CaIr2O4 (space group R-3m) by r2SCAN+rVV10 -> magnetic moment 0.00 μ_B/atom
CuLu2O6Ru (space group P21/m) by DFT-r2SCAN -> average volume per atom 11.0 Å^3/atom
Cl6H8N2Re (space group Fm-3m) by r2SCAN+rVV10 -> computed minimum direct band gap 1.89 eV
O9Sr4Ta2 (space group P-3m1) by DFT-PBE -> crystal density 6.05 g/cm^3, energy above the lowest-energy combination of other phases 67 meV per atom, crystal binding energy relative to isolated atoms 6.33 eV/atom
Ag4K2Se3 (space group C2/m) by r2SCAN+rVV10 -> enthalpy of formation -0.61 eV/atom
AlO4P (space group Imm2) by DFT-PBE -> enthalpy of formation -2.57 eV/atom; vs measured: AlO4P (P3221): formation enthalpy = -1734 kJ/mol (298.15 K, HF solution calorimetry of Juza et al.)
Cu3O4Rb (space group P4/mmm) by r2SCAN+rVV10 -> highest magnetic moment on any atom 0.53 μB, saturation magnetic polarisation J_s 0.00 T, E(lowest non-FM order) − E(FM) -98 meV per magnetic atom
LaOSe (space group P21/c) by r2SCAN+rVV10 -> magnetic moment 0.00 μ_B/atom
Heusler Pd2MnSb (space group Fm-3m) by DFT-r2SCAN -> highest magnetic moment on any atom 4.26 μB, saturation magnetic polarisation J_s 0.78 T, magnitude of the spin polarisation of the Fermi-level density of states 8 %; vs measured: ordered moment = 4.4 μB (for Mn, magnetic and neutron diffraction study), saturation moment per atom = 1.1 μB (L2_1 Heusler)
F6NaV2 (space group P42/mnm) by r2SCAN+U -> computed electronic band gap 0.20 eV
FeH2Sc2 (space group I4/mmm) by DFT-r2SCAN -> crystal density 3.94 g/cm^3, energy above the lowest-energy combination of other phases 156 meV per atom, crystal binding energy relative to isolated atoms 3.82 eV/atom, electronic density of states at the Fermi level N(E_F) 0.73 per eV per atom
Cs2S4Ti (space group C2/c) by r2SCAN+rVV10 -> crystal density 3.69 g/cm^3, crystal binding energy relative to isolated atoms 4.11 eV/atom